orthorhombic lutetium orthoniobate (space group Cmmm) was studied in HSE06@PBE, where its calculated minimum vertical band gap equals 4.398 eV.
Within SCAN, monoclinic LuScTi2O7 (space group C2/m) (remark: doubtful: it includes the strain energy of another functional's geometry) is found to have a heat of formation of -3.65 eV atom⁻¹.
Within LDA, Th2FeS5 (space group C2/c) (spins ferromagnetic) is found to have a magnetic moment of 0.36 Bohr magnetons per atom.
Within MACE-MPA-0 (machine-learned potential), monoclinic Y2GaAl3N6 (space group Cm) is found to have a min. optical phonon freq. at Γ (imag. as negative) of 88.90 cm⁻¹.
tetragonal CdZnSe2 (space group P-4m2) was studied in PBEsol, where its energy difference ΔE with respect to the P3m1 phase equals -14.80 meV atom⁻¹.
CoNi3 (space group I4/mmm) was studied in LDA, where its magnetic moment equals 0.84 Bohr magnetons per atom. In the lab, CoNi3 (alloy, Fm-3m) shows a saturation moment per atom of 0.9625 μB (magnetic induction).
CsInCl4 (space group P42/nmc) was studied in PET-OMat-S (machine-learned potential), where its cell volume per atom equals 41.5 Å³ per atom.
Within PBEsol, orthorhombic NaZnHI2 (space group Pmmm) is found to have a cell volume per atom of 23.7 Å³ per atom.
β-ferrous sulphate was studied in PBE+U, where its cell volume per atom equals 12.4 Å³ per atom. Measurements on FeSO4 (Pnma) find a volume of 11.81 Å³/atom (293 K, diffraction).
Within PBE, β-Si3N4 (space group P63/m) is found to have a calculated energy gap of 4.19 eV. Experimentally, Si3N4 (amorphous) has a band gap of 5.0 eV (stoichiometric).
MgCd2HgS4 (space group Cm) (on the lattice of MgCd2HgSe4) was studied in PBEsol, where its mean distance to the closest neighbouring atom equals 2.605 Å and its ⟨d_NN⟩ (S site, 4-fold coordination) equals 2.626 Å.
Within r2SCAN+rVV10, hexagonal W2MoSnS8 (space group P-6m2) (remark: doubtful: it includes the strain energy of another functional's geometry) is found to have a heat of formation of -0.73 eV atom⁻¹.
orthorhombic SnGe3S4 (space group Cmmm) was studied in PBEsol, where its crystallographic density D_x equals 4.800 g/cm^3, its mean distance to the closest neighbouring atom equals 2.684 Å, its lattice parameter along the a axis equals 7.706 Å, its unit-cell edge length b equals 10.88 Å, its lattice constant c equals 3.838 Å and its ⟨d_NN⟩ (S site, 6-fold coordination) equals 2.720 Å.
Within PBEsol, orthorhombic Si2ZrTiO8 (space group Pmm2) is found to have a crystallographic density D_x of 4.067 g/cm^3, a mean distance to the closest neighbouring atom of 1.824 Å, a lattice parameter along the a axis of 2.921 Å, a unit-cell edge length b of 3.580 Å, a lattice constant c of 12.62 Å and a ⟨d_NN⟩ (Si site, 4-fold coordination) of 1.789 Å.
BiVC2 (space group R3m) was studied in PBE+D3(BJ), where its cell volume per atom equals 16.5 Å³ per atom.
monoclinic Al3In2N3Sb2 (space group Cm) was studied in PBEsol, where its density of states N(E) averaged over approximately E_F ± 0.2 eV equals 0.257 states/eV per atom.
fcc elemental antimony was studied in PBEsol+SOC, where its density of states N(E) averaged over approximately E_F ± 0.2 eV equals 0.681 states/eV per atom and its average band velocity magnitude at E_F equals 13.77 10⁵ m/s.
A 2D sheet of silver difluoride was studied in BLYP, where its calculated energy gap equals 0.00 eV.
hexagonal CaZnO2 (space group P-6m2) was studied in MACE-MPA-0 (machine-learned potential) (remark: without LO-TO splitting), where its highest Γ-point phonon frequency equals 484 cm⁻¹.
TaNb3Bi4 (space group Pmm2) (at 6 GPa) was studied in PBE, where its maximum first-shell bond length around tantalum equals 2.853 Å and its (V − V_0)/V_0 equals -4.774 %.
Within GFN1-xTB (tight binding), orthorhombic SiGe (space group Imm2) (-0.5% biaxial strain in the (010) plane) (remark: doubtful: the gap is so narrow that the bands may be inverted) is found to have a CBM effective mass of 0.26 mₑ.
Within LDA, trigonal InScN2 (space group P3m1) (at 6 GPa) is found to have a calculated energy gap of 1.55 eV.
Within HSE06@PBE, Bi2O2Se (space group I4/mmm) is found to have a calculated energy gap of 1.22 eV.
Within PET-MAD-S 1.6+D3(BJ) (machine-learned potential), NbMo2ReS8 (space group Imm2) (-1.5% biaxial strain in the (010) plane) is found to have a cell volume per atom of 17.6 Å³ per atom.